DFT results

HfGeZrTiO8 (#3) by PBEsol => V/N 12.5 A^3/atom
Mo2S3Te, ultrathin sheet by LDA => electron affinity (EA) 4.31 eV
lithium gallium sulfide LiGaS2 (#31) by MACE-MPA-0+D3(BJ) (machine-learned potential) (remark: without LO-TO splitting) => top zone-centre optical mode 462 1/cm
Pt2GeSi (Pmc21) by PBEsol => electronic density of states near the Fermi level (within about 0.4 eV) 0.262 states/eV per atom
CsRbClI (#160), (11-20) face, film 7.7 angstroms in thickness by PBEsol (remark: doubtful: it includes the strain energy of another functional's geometry) => surface formation energy 0.17 J/m²
3R-MoSe2 (R3m) by GFN1-xTB (tight binding) (remark: doubtful: it relaxed to a cell whose proportions differ from the given one's by over 8%) => computed largest eigenvalue gap in the neighborhood of the Fermi level 0.998 eV, computed HOMO-LUMO gap 0.998 eV; vs expt.: MoSe2 (R3m): optical gap 1.54 eV (nanostructure, 1 layer, photoluminescence)
TiClF (#194), (11-20) face, film 8.1 angstroms in thickness by LDA => surface formation energy 0.22 J/m²
Bi2TeI (R-3m), P substituting for Te, 1 in 8 by r2SCAN+D3(BJ)-ATM => substitution energy 1.01 eV